Simulation summary

cassiterite (tin(IV) oxide) by DFT-PBE → cell length a 4.832 Å, lattice parameter c 3.243 Å, ρ 6.611 g/cm³, average distance from each atom to its closest neighbor 2.092 Å, shortest center-to-vertex distance in the Sn coordination polyhedron 2.092 Å, d_max from Sn to its first coordination shell 2.095 Å; vs experiment: a = 4.74, c = 3.187 Å (powder, room-temperature XRD), density = 6.95 g/cm³ (298 K)
ZrSi2O6 [C222], +2.4% biaxial strain in the (001) plane by DFT-PBE → E(ε) − E(0) 5.824 meV atom⁻¹, half-trace of the in-plane stress tensor (compression negative) 2.349 GPa
AsCaIMg [Pmm2, #25] by PBE+SOC → volume 38 Å3/atom
AlAsGa5N5 [Cm, #8] by SevenNet-l3i5 (machine-learned potential) → lowest zone-centre optic mode frequency (negative when imaginary) 74.89 cm-1
CoNiSi2Ti2 [Amm2, #38], (010) biaxial strain, ε = -3% by MACE-MPA-0 (machine-learned potential) → E(ε) − E(0) 21.97 meV atom⁻¹, half-trace of the in-plane stress tensor (compression negative) -9.422 GPa
InSScTe2, nanosheet by DFT-PBEsol → formation energy -0.9 eV/atom
Li2P3 [C2/m, #12], P = 1.5 GPa by PBE+D3(BJ) → volume 17 Å3/atom
ordered In0.5Sc0.5N [P3m1, #156] by rev-vdW-DF2 → me* 0.20 m0